Simulation summary

| compound | space group | theory | sound velocity, longitudinal [km s⁻¹] | shear-wave speed [km s⁻¹] | Debye temperature θ<sub>D</sub> [K] | measured |
|---|---|---|---|---|---|---|
| rutile nickel fluoride | P4<sub>2</sub>/mnm | LDA | 6.24 | 2.81 | 419 | longitudinal speed of sound = 6.147 km/s (rutile, 300 K, isotropic Hill average from single-crystal elastic constants, ultrasonic pulse), transverse speed of sound = 3.088 km/s (rutile, 300 K, isotropic Hill average from single-crystal elastic constants, ultrasonic pulse), Debye temperature = 461.9 K (rutile, 300 K, from elastic constants, from Hill average sound velocities at room temperature, ultrasonic pulse) |
| spinel silicon nitride | - | LDA | 12.8 | 8.04 | 1299 | longitudinal speed of sound = 12.55 km/s (cubic spinel (gamma), ceramic, Brillouin scattering), transverse speed of sound = 7.84 km/s (cubic spinel (gamma), ceramic, Brillouin scattering); Si3N4 (phase not stated): Debye temperature = 1150 K |
| fcc calcium | - | MS2 | 4.52 | 2.55 | 231 | longitudinal speed of sound = 4180 m/s (α (Cu type, fcc)), transverse speed of sound = 2.49 km/s, Debye temperature = 230 K (fcc, low-temperature value) |
| L10 iron platinum | P4/mmm | PBE+D3 | 4.89 | 2.68 | 371 | FePt (L1_0, P4/mmm): Debye temperature = 340 K (correlated Debye model) |
| tetragonal thallium monoselenide | I4/mcm | vdW-DF3-opt2 | 2.33 | 1.28 | 138 | Debye temperature = 180 K (tetragonal) |
| PbF2 | Fm-3m | AM05 | 3.63 | 1.74 | 225 | longitudinal speed of sound = 3.431 km/s (fluorite, single crystal, 300 K, Hill average of single-crystal constants, ultrasonic pulse), transverse speed of sound = 1.717 km/s (fluorite, 300 K, Hill average of single-crystal elastic constants, ultrasonic pulse), Debye temperature = 225 K (cubic, single crystal) |
| ferroelectric lithium tantalate | - | optB86b-vdW | 5.81 | 3.47 | 520 | longitudinal speed of sound = 6.19 km/s, transverse speed of sound = 3.6 km/s, Debye temperature = 527.6 K (trigonal, 298 K, from elastic constants, Hill average of measured adiabatic single-crystal elastic constants) |
| rock-salt RbF | Fm-3m | PBE+D3 | 3.48 | 1.92 | 221 | longitudinal speed of sound = 3.42 km/s (rock salt, polycrystal), transverse speed of sound = 1.82 km/s (rock salt, polycrystal), Debye temperature = 212 K (NaCl structure, 298 K, from elastic constants) |
| Au | Fm-3m | PBE | 3.01 | 1.01 | 130 | longitudinal speed of sound = 3.24 km/s (approximate), transverse speed of sound = 1.2 km/s (polycrystal, 295 K), Debye temperature = 165 K (fcc, 0 K, calorimetric) |
| beta-iron selenide | P4/nmm | LAK | 3.06 | 1.79 | 192 | Debye temperature = 223 K (in the orthorhombic phase below about 90 K, from the low-temperature heat capacity, on a single crystal) |
| BrFeO<sub>5</sub>Te<sub>2</sub> | P2<sub>1</sub>/c | r2SCAN+D4 | 3.48 | 1.89 | 235 | - |
| As<sub>2</sub>LiSn<sub>2</sub> | R-3m | r²SCAN | 3.21 | 1.55 | 162 | - |
| wurtzite InN | P63mc | revPBE+D3 | 5.35 | 2.73 | 363 | Debye temperature = 660 K (wurtzite, calorimetric, calorimetry) |
| Ti2AlC MAX phase | P63/mmc | PBE+D3 | 8.70 | 5.46 | 752 | longitudinal speed of sound = 8500 m/s (211 MAX phase), transverse speed of sound = 5.423 km/s (polycrystal, resonant ultrasound spectroscopy), Debye temperature = 741 K (polycrystal, from elastic constants, resonant ultrasound spectroscopy) |
| hexagonal WC | P-6m2 | rVV10 | 6.95 | 4.23 | 628 | longitudinal speed of sound = 6655 m/s, transverse speed of sound = 4.4 km/s (ceramic, 98.5% dense, sound velocity measurement), Debye temperature = 453 K |
| Ce3Pd3Bi4 | I-43d | LAK | 3.26 | 1.69 | 188 | - |